Computed values

C15 NbCr2 (Fd-3m), Ag substituting for Nb, 1 in 8 / TPSS / density of states N(E) averaged over approximately EF ± 0.4 eV 0.946 states/eV per atom
Mo2 Re1 Se8 Ta1 (No. 25), Sb dopant on a Mo site (site 2 of 2), 1 in 4 / r2SCAN+rVV10 / density of states N(E) averaged over approximately EF ± 0.4 eV 0.324 states/eV per atom / electron spin polarization in an energy window around EF -2.04 % / total spin magnetic moment of the cell 0.628 μ_B / maximum local spin moment 0.310 μ_B
Al1 La1 (No. 63), Ga dopant on an Al site (10-fold site), 1 in 16 / DFT (PBEsol) / density of states N(E) averaged over approximately EF ± 0.4 eV 0.694 states/eV per atom
Li1 Mn1 O4 (No. 63) / r2SCAN meta-GGA / lattice constant a 5.465 Å / unit-cell parameter b 8.282 Å / lattice constant c 6.302 Å [measured: a = 5.514, b = 8.398, c = 6.359 Å (diffraction, on the paper's own axes)]
Ge1 Si5 Ta3 (No. 5) / DFT (PBEsol) (remark: without LO-TO splitting) / maximum zone-center phonon frequency (no LO-TO splitting) 407 cm-1
La1 Lu1 O3(10-11) surface (No. 148), 9.6 Å film / DFT (PBEsol) / ionization potential (IP) 3.89 eV
BaNiSnGe2 (I4mm), (100) surface, 4.6 Å film / r2SCAN meta-GGA / electron work function 3.47 eV
C3 Cu2 S3 (No. 2), Ga dopant on a C site (site 1 of 3), 1 in 12 / DFT (PBEsol) / density of states N(E) averaged over approximately EF ± 0.4 eV 0.245 states/eV per atom
Co2 Ni1 Pd1(11-20) surface (No. 187), 6.4 Å film / DFT (PBEsol) / density of states N(E) averaged over approximately EF ± 0.2 eV 1.226 states/eV per atom / electron spin polarization in an energy window around EF -73.05 % / maximum local spin moment 1.969 μ_B
Al1 Fe2 Ta1 (No. 123), Si dopant on an Al site, 1 in 8 / r2SCAN meta-GGA / substitutional energy 0.20 eV
Cr1 Fr1 N2 (No. 227) / rMS-RPBEl / density of states N(E) averaged over approximately EF ± 0.4 eV 0.402 states/eV per atom
ordered Sr0.75Ca0.25PdP (No. 25) / DFT (PBEsol) / density of states N(E) averaged over approximately EF ± 0.4 eV 0.455 states/eV per atom / shear modulus (VRH average) 35.43 GPa / isotropic Young's modulus in the Voigt–Reuss–Hill (VRH) scheme 93.19 GPa / highest Γ-point phonon frequency of the simulation cell 340.0 cm-1 / Poisson's ratio (Voigt–Reuss–Hill average) 0.315 / aggregate compressional wave velocity VP 4.825 km s⁻¹
Al1 As4 Ga6 P3 (No. 8), neutral As vacancy (site 1 of 4), 42-atom cell, from the pure elements / DFT (PBEsol) / E_form 2.92 eV
Co3 Cu1, slab model of the (11-20) surface, about 7 Å thick ({110} on the underlying cubic axes) / HSE06 hybrid DFT / density of states N(E) averaged over approximately EF ± 0.2 eV 0.215 states/eV per atom / electron spin polarization in an energy window around EF 24.99 % / maximum local spin moment 2.244 μ_B
ordered Sn0.5GeSi1.5N4 (No. 166), As dopant on a N site (next to 1 Ge and 3 Si), 1 in 16 / SCAN (remark: doubtful: it includes the strain energy of another functional's geometry) / substitutional energy 4.48 eV
TaSnPtS6, neutral S vacancy (next to 1 Ta) in a sheet, 27-atom cell / rev-vdW-DF2 (remark: doubtful) / electron work function 5.10 eV